Computed values

DD-r²SCANH run on Al4CaO8Sr (Imm2, no. 44), N-on-O substitution (site 1 of 3), 1-in-24 replacement finished: computed gap between filled and empty levels = 5.450 eV, net spin moment of the cell = 1 μB, largest spin moment on one atom = 0.663 μB
DSH run on N7NaP4 (C2/c, no. 15), Sn-on-P substitution (site 1 of 2), 1-in-16 replacement finished: computed gap between filled and empty levels = 3.600 eV, net spin moment of the cell = 1 μB, largest spin moment on one atom = 0.535 μB
mBEEF run on CdHg3Se4 (I-42m, no. 121) finished: computed gap between filled and empty levels = 0.000 eV
DFT-LDA run on zinc-blende GaSb (F-43m) finished: computed gap between filled and empty levels = 0.000 eV
PBE0 run on Ba4GaO8Ta (Cmmm, no. 65), As-on-O substitution (next to 1 Ga and 1 Ta), 1-in-24 replacement finished: computed gap between filled and empty levels = 2.182 eV, net spin moment of the cell = 1 μB, largest spin moment on one atom = 0.354 μB
DD-RSH-CAM run on triclinic CaGe2O5, Zn-on-Ge substitution (site 3 of 3), 1-in-8 replacement finished: computed gap between filled and empty levels = 3.219 eV, net spin moment of the cell = 2 μB, largest spin moment on one atom = 0.682 μB
HISS run on α-Cu3O8V2 (P-1, no. 2), Cr-on-Cu substitution (4-fold site), 1-in-6 replacement finished: computed gap between filled and empty levels = 3.115 eV, net spin moment of the cell = 9 μB, largest spin moment on one atom = 3.271 μB
DFT-LDA run on ZnAl2O4 spinel (Fd-3m), Ir substituting for Zn, 1 in 8 finished: computed gap between filled and empty levels = 1.092 eV
GGA-PBEsol run on In4MgO8Zn (R3m, no. 160), neutral vacancy on the O sublattice (next to 3 In and 1 Zn), cell size N_atoms = 28 finished: computed gap between filled and empty levels = 0.102 eV
HSE run on Ge5Si4Sn3 (Cm, no. 8) finished: computed gap between filled and empty levels = 0.157 eV
PBEsol+U run on B2CoO4 (C2/c, no. 15) (remark: not the ground state) finished: computed gap between filled and empty levels = 0.545 eV
HSE12 run on Cu3Nb2O8 (P-1) (remark: not the ground state) finished: computed gap between filled and empty levels = 3.833 eV, largest spin moment on one atom = 0.792 μB; vs lab value: ordered moment = 0.69 μB (triclinic, polar helicoidal magnetic phase, powder, for Cu, 1.6 K)